DFT results

DFT (r2SCAN) gives HfTiCu (space group #129) a lattice constant a of 3.068 Å, a lattice constant c of 10.72 Å, a density of 9.536 g/cm³ and a mean distance to the nearest neighbour of 2.722 Å.
DFT (r2SCAN) predicts that Cd₂HgZnS₄ (space group #25) has a lowest optical phonon at the zone centre (negative if imaginary) of 28.83 cm⁻¹.
vdW-DF-cx predicts that LaCuSnS₃ (space group #11) (-1% (001) biaxial strain) has a computed band gap of 1.30 eV.
DFT (PBEsol) predicts that BiSbV2O8 (space group P2) has a bulk modulus of 17 GPa.
DFT (r2SCAN) predicts that Be₂SeTe (space group #122) has a volume of 19.9 Å³ per atom.
r²SCAN+rVV10 predicts that CoPd (space group P4/mmm) has a net moment of 1.18 μB per atom. In the lab, CoPd (alloy, Fm-3m) shows a saturation moment per atom of 1.165 μB (magnetic induction).
hybrid DFT (HSE06) gives GaAl₂PAs₂ (space group #71) a volume of 17.7 Å³ per atom.
DFT (r2SCAN) gives Ga₂Al₃As₄P (space group #160) a lowest optical phonon at the zone centre (negative if imaginary) of 52.64 cm⁻¹, a mean lattice thermal conductivity at 300 K of 33.81 W/(m K), a lattice thermal conductivity across the c axis at 300 K of 40.99 W/(m K) and a mean lattice thermal conductivity at 300 K with a single isotope of each element of 34.22 W/(m K).
r²SCAN+D3(BJ)+SOC gives ZrVS₄ (space group #8) a net moment of 0.19 μB per atom.
DFT (PBEsol) predicts that LaPtNi (space group #74) (remark: without LO-TO splitting) has a top optical phonon of 226 cm⁻¹.
DFT (r2SCAN) gives Ba₃La (space group #221) (remark: doubtful) an electron-phonon coupling constant λ of 1.463 and an electrons' mean free path at 300 K of 1.115 nm.
hybrid DFT (HSE06) gives LaY₂Sn (space group #123) a density of states within about 0.2 eV of the Fermi level of 1.086 states/eV per atom.
BLYP predicts that AgBr (space group P42/mnm) has a volume of 35.6 Å³ per atom. Experimentally, AgBr (Fm-3m) has a volume of 24.07 Å³/atom (diffraction).
DFT (r2SCAN) gives LiYAuIn (space group #216) an energy of formation of -0.74 eV per atom.
hybrid DFT (HSE06) predicts that Hg₂SnGeAs₄ (space group #121) has a density of states within about 0.4 eV of the Fermi level of 0.076 states/eV per atom.
HISS+SOC predicts that Li₃Mg₂BiO₆ (space group #12) has a volume of 9.7 Å³ per atom.
DFT (r2SCAN) gives BaSrZn2Si2 (space group P-3m1) a density of 4.503 g/cm³, a mean distance to the nearest neighbour of 2.800 Å, a lattice constant a of 4.308 Å, a lattice constant c of 9.450 Å and a mean distance from the Si site to its 3 nearest neighbours of 2.487 Å.
rev-vdW-DF2 predicts that HfV3Al2C2 (space group P3m1) has a density of states within about 0.2 eV of the Fermi level of 0.528 states/eV per atom.
RS-DDH gives InAl₃P₂Sb₂ (space group #8) (+1% (001) biaxial strain) a computed smallest direct gap of 1.640 eV.
DFT (r2SCAN) gives Ba₃BeN₂O (space group #123) a density of 5.333 g/cm³, a mean distance to the nearest neighbour of 2.187 Å, a lattice constant a of 4.054 Å, a lattice constant c of 8.809 Å and a mean distance from the Ba site to its first shell of neighbours of 2.838 Å.
DFT (r2SCAN) predicts that Sc₂SnP (space group #166) has a density of 4.583 g/cm³, a mean distance to the nearest neighbour of 2.708 Å, a lattice constant a of 3.685 Å, a lattice constant c of 22.15 Å and a mean distance from the P site to its 6 nearest neighbours of 2.585 Å.
r²SCAN+SOC predicts that LaY₃In₄S₁₂ (space group #6) has an energy of formation of -1.58 eV per atom.
DFT (r2SCAN) gives Mg₂CdZnTe₄ (space group #115) (+1% (110) biaxial strain) (remark: without LO-TO splitting) a top optical phonon of 290 cm⁻¹.
HSE06+D3 predicts that Zr₂PtS₆ (space group #164) (remark: without LO-TO splitting) has a top optical phonon of 374 cm⁻¹.
r²SCAN+rVV10 predicts that Cu3Au-type PtNi₃ (+1% (001) biaxial strain) has a net moment of 0.72 μB per atom. As measured, unstrained PtNi3 (Cu3Au type, Pm-3m) has a saturation moment per atom of 0.415 μB (0 K, ordered state).
HISS+SOC gives Li5Pd (space group P-62m) a volume of 16.6 Å³ per atom.
SCAN+rVV10 gives YZn2Ge (space group P4/mmm) (+2.4% biaxial strain in the (001) plane) a computed band gap of 0.00 eV.
r²SCAN+rVV10 predicts that Hf3Se4Te2 (space group C2/m) (-4.5% biaxial strain in the (100) plane) has a density of states within about 0.2 eV of the Fermi level of 0.149 states/eV per atom.
PET-OMAD-S (machine-learned potential) gives Mg₄Pt₂InAl (space group #187) a lowest optical phonon at the zone centre (negative if imaginary) of 60.89 cm⁻¹.
DFT (PBEsol) predicts that ScTiNi4 (space group F-43m) has a lowest optical phonon at the zone centre (negative if imaginary) of 64.72 cm⁻¹.
HISS gives CsScS₂ (space group #194) (-4.5% uniaxial deformation along [11̄00], cell otherwise fixed) a computed smallest direct gap of 3.837 eV, an energy relative to the unstrained cell of 16.36 meV/atom and a uniaxial stress, positive in tension of -4.693 GPa.
PET-MAD-S 1.6 (machine-learned potential) gives In₃PAs₂ (space group #186) a shear modulus (Hill average) of 27.32 GPa, a Young's modulus (Hill average) of 71.00 GPa, an elastic constant C11 of 97.38 GPa, an elastic constant C12 of 44.17 GPa, an elastic constant C13 of 32.64 GPa and an elastic constant C33 of 117.2 GPa.